DFT-PBEsol run on Ti5Nb (Amm2), -1% uniaxial strain along [001] finished: computed bandgap = 0.00 eV
DFT-r2SCAN run on V5Se4 (vanadium selenide) (I4/m), +4.5% uniaxial strain parallel to [100] finished: computed bandgap = 0.00 eV
DFT-HSE06 run on GaSc2N3 (gallium scandium nitride) (Cmcm), biaxial ε_∥ = +1.5%, (100) plane finished: computed bandgap = 2.21 eV
DFT-PBEsol run on NbCrPt6 intermetallic (P-6m2) finished: computed bandgap = 0.00 eV
DFT-HSE06 run on RhPt2Cu4Ni intermetallic (I4/mmm), biaxial ε_∥ = -1%, (001) plane finished: computed bandgap = 0.00 eV
PBEsol+SOC run on AsC2Fe4Se (P-6m2) finished: computed bandgap = 0.00 eV
DFT-r2SCAN run on Mg2SnO4 (C2/m), -0.75% uniaxial strain along [100] finished: computed bandgap = 3.27 eV
DFT-r2SCAN run on MgMnSe2 (P-4m2), at 3 GPa finished: computed bandgap = 1.37 eV
SCAN run on Ni2P (nickel phosphide) (I4/mcm) finished: computed bandgap = 0.00 eV [measured: Ni2P (P-62m): band gap = 0 eV (metallic, no gap)]
DFT-HSE06 run on Be2Hf intermetallic (P6/mmm) finished: computed bandgap = 0.00 eV
HISS run on Pt2NiZn intermetallic (I4/mmm), treated as non-magnetic finished: computed bandgap = 0.00 eV
DFT-HSE06 run on YLuAl2O6 (yttrium lutetium aluminum oxide) (P-3m1) finished: computed bandgap = 5.31 eV
HISS run on CuIMn2O6 (R3) finished: computed bandgap = 1.34 eV
HSE12s run on Ba2PdHg3Ga4 (P-4m2) finished: computed bandgap = 0.00 eV
CAM-B3LYP run on O2SSeTe2 (Pm), +2% biaxial strain parallel to (001), zero out-of-plane strain finished: computed bandgap = 4.80 eV
PBEsol+DMFT run on F4GeNi (C2/c), P = 3 GPa finished: computed bandgap = 5.29 eV
DFT (LDA) run on CSe2 (P42/mnm), P = 4 GPa finished: computed bandgap = 1.22 eV
DFT-HSE06 run on CsAgAu2Se2 (cesium silver gold selenide) (C2/c) finished: computed bandgap = 2.72 eV
DFT (LDA) run on BePb5S4Te2 (P3m1) finished: computed bandgap = 0.64 eV
AM05 run on CdMn3Se2Te2 (R3m) (remark: not the ground state) finished: computed bandgap = 0.00 eV
DFT-r2SCAN run on Hg2PbBi5 intermetallic (Cm), biaxial ε_∥ = +1.6%, (010) plane finished: computed bandgap = 0.00 eV
r2SCAN+SOC run on B8 BaO finished: computed bandgap = 2.89 eV [measured: BaO (NaCl structure, Fm-3m): band gap = 3.98 eV (2 K, direct, at X)]
DFT-HSE06 run on CrGa intermetallic (P4/nmm) finished: computed bandgap = 0.00 eV
HSE06+D3 run on AlGaTe2 (aluminum gallium telluride) (Cm), biaxial ε_∥ = +3%, (001) plane finished: computed bandgap = 1.12 eV
HSE06+D3 run on CHF3 (P63), P = 8 GPa finished: computed bandgap = 12.57 eV
TPSSh run on Cl4Sb4Se3Te (P3m1), fixed Sb4TeSe3Br4 cell finished: computed bandgap = 1.76 eV
r2SCAN-L run on TaMnPd6 (P4/mmm), at 5 GPa finished: computed bandgap = 0.00 eV
DFT-HSE06 run on YScO4 (yttrium scandium oxide) (Cm), biaxial ε_∥ = -0.5%, (001) plane finished: computed bandgap = 5.45 eV
DFT-HSE06 run on Sr2Al3GaSe8 (strontium aluminum gallium selenide) (Pm) finished: computed bandgap = 3.65 eV
LAK run on ZrAu2Al intermetallic (P63/mmc), biaxial ε_∥ = -1.6%, (0001) plane finished: computed bandgap = 0.00 eV
HSE03+SOC run on Pt2SnSi2 (platinum tin silicide) (P63/mmc) finished: computed bandgap = 0.00 eV
PBEsol+DMFT run on AgCrP2S6 (P2/c), under uniaxial strain of +2.4% in the [001] direction, other dimensions fixed (remark: not the ground state) finished: computed bandgap = 1.10 eV [measured: unstrained AgCrP2S6 (P2/c): optical gap = 1.32 eV (300 K, absorption onset from transmission and reflection)]